First-principles data

formula & symmetry & system & method & remark & result & experiment \\
\hline
SiC & R-3m & - & PBE+D3 & without LO-TO splitting & maximum zone-center phonon frequency (no LO-TO splitting) 894 cm⁻¹ & SiC (3-layer polytype, F-43m): highest zone-centre phonon = 795 cm⁻¹ (Raman) \\
Ga2TeSe & - & sheet, +4.5% uniaxial strain along a shortest lattice vector & r²SCAN & doubtful & VBM depth below vacuum 5.9 eV & - \\
AuCu & P63/mmc & - & PBEsol & - & cell volume per atom 17 Å³/atom & AuCu (P4/mmm): volume = 14.39 Å³/atom (diffraction) \\
Ti & Fm-3m & - & LDA & - & electronic DOS in a window of about ±0.2 eV centered on the Fermi energy 1.655 states/eV per atom; mean Fermi speed 3.614 10⁵ m/s & - \\
yttrium orthoniobate (YNbO4) & Imm2 & - & PBE & - & electron effective mass m* 1.17 m_e & - \\
WC-type HfS & P-6m2 & - & LAK & - & cell volume per atom 17 Å³/atom & - \\
HfWO5 & Pmc21 & - & PBEsol & - & ΔH_f -2.5 eV per atom & - \\
HfZrO4 & Pc & at 1.5 GPa & PBE & - & computed E_g^dir 3.867 eV & - \\
Ni4SiGeO8 & F-43m & - & PBE & - & net magnetization 0.6 μB/atom & - \\
CaMnO2 & C2/m & -2.4% biaxial strain in the (001) plane & rigid-ion Morse (force field) & - & total energy per atom referenced to zero strain 9.691 meV per atom; mean biaxial stress (tension positive) -5.444 GPa & - \\
alpha-PbO2-type stannic oxide & - & - & SCAN & - & computed E_g^dir 1.517 eV & SnO2 (Pbcn): band gap = 3.74 eV (film, optical transmission) \\
Au2AgSn & P-6m2 & under biaxial strain of -0.8% in the (0001) plane & BLYP & - & cell volume per atom 24 Å³/atom & - \\